compound, symmetry, functional, volume [Å³ per atom], experiment
NdSm₂Tb₅, "Pbam, no. 55", DFT-r2SCAN, 32.8, -
Ca₆GaSi₂, "Immm, no. 71", DFT-r2SCAN, 28.9, -
CsNaPuO₃, "P2₁/m, no. 11", DFT-r2SCAN, 20.1, -
K3SmAs2S8, C2/c, r2SCAN+rVV10, 27.0, "volume 27.49 Å³/atom (220 K, diffraction)"
Ba₂Pt₄Sn₃Bi, "P-4m2, no. 115", DFT-r2SCAN, 24.9, -
Zr₄TiCu, "P4/mmm, no. 123", DFT-r2SCAN, 20.5, -
Fr₃Mn₂Br₈, "R-3m, no. 166", r2SCAN+U+rVV10, 38.2, -